Simulation summary

PET-MAD-S 1.6 (machine-learned potential) gives NbTiSi2 (C2/m) an average volume per atom of 15 Å³ per atom. OFR2 gives AlB2P3 (P3m1) (+1.5% uniaxial strain along [0001]) an average volume per atom of 15 Å³ per atom. OFR2 gives ScPt3Al2 (P4/mmm) an average volume per atom of 15 Å³ per atom. HSE06 predicts that MgInSc2Ni (Cmcm) has an average volume per atom of 20 Å³ per atom. HSE06 gives In3SbP3As (Amm2) an average volume per atom of 26 Å³ per atom. r2SCAN predicts that ZnCdSe2 (P-4m2) (-2% biaxial strain in the (001) plane) has an average volume per atom of 25 Å³ per atom. PBEsol predicts that LaBaI5 (C2/c) has an average volume per atom of 38 Å³ per atom. As measured, Ni2Hf (Fd-3m) has a volume of 13.72 Å³/atom (diffraction). PBEsol predicts that cubic Laves phase Ni2Hf has an average volume per atom of 13 Å³ per atom. vdW-DF-C09 predicts that CsAsS2 (R-3m) has an average volume per atom of 26 Å³ per atom. MS2 gives AlRu3W2 (P4/mmm) an average volume per atom of 14 Å³ per atom. PBEsol predicts that Sn4Au3InCu4 (I-42m) has an average volume per atom of 19 Å³ per atom. HSE06 gives PbZnCu2S4 (I-42m) an average volume per atom of 21 Å³ per atom. rVV10 gives NSe (C2/c) (at 1 GPa) an average volume per atom of 18 Å³ per atom. PBEsol predicts that Ti2SiN (R-3m) has an average volume per atom of 12 Å³ per atom. SOGGA predicts that In5As4Sb (I-4m2) (+1.6% uniaxial strain along [001]) has an average volume per atom of 29 Å³ per atom. In experiments on FeC2N2S2 (C2/m), the volume is 16.92 Å³/atom (10 K, diffraction). rVV10 predicts that FeC2N2S2 (C2/m) (remark: not the ground state) has an average volume per atom of 17 Å³ per atom.